| crystal | space group | system | experiment | theory | remark | volume per atom [Å³ per atom] |
|---|---|---|---|---|---|---|
| Fe3PtPd2Ni2 | Amm2, #38 | -1% biaxial strain in the (010) plane | - | EAM (force field) | - | 12.6 |
| BaSrZr2O6 | Amm2 | +2% biaxial strain in the (100) plane | - | rigid-ion Morse (force field) | doubtful | 15.1 |
| Au2ZnSnS4 | I-42m, #121 | - | - | PET-MAD-S 1.6 (machine-learned potential) | - | 22.4 |
| Cu2SiSe3 | Cmc2_1, #36 | - | - | DFT (PBEsol) | - | 20.3 |
| HgZnSn2Sb4 | C2, #5 | - | - | MACE-MPA-0 (machine-learned potential) | - | 34.1 |
| Na2InAlTe4 | I-4 | - | - | vdW-DF3-opt2 | - | 35.6 |
| V2MoO8 | Cmm2, #35 | +0.75% uniaxial strain along [100] | unstrained V2MoO8 (Cmm2): volume = 13.18 Å³/atom (diffraction) | r2SCAN meta-GGA | - | 13.0 |
| Ta3Ni4 | I4/mmm, #139 | - | - | EAM (force field) | doubtful: it relaxed to a cell whose proportions differ from the given one's by over 8% | 13.5 |
| CoSb2O6 | P-31m | - | CoSb2O6 (P42/mnm): volume = 11.14 Å³/atom (diffraction) | r2SCAN meta-GGA | - | 11.5 |
| Mo2Ru3IrCo2 | Pmm2, #25 | - | - | SevenNet-0 (machine-learned potential) | - | 13.7 |
| V4Al23 | P6_3/mmc, #194 | - | - | DFT (PBEsol) | - | 15.8 |
| Cr3Ti4 | I4/mmm, #139 | - | - | r2SCAN meta-GGA | - | 14.4 |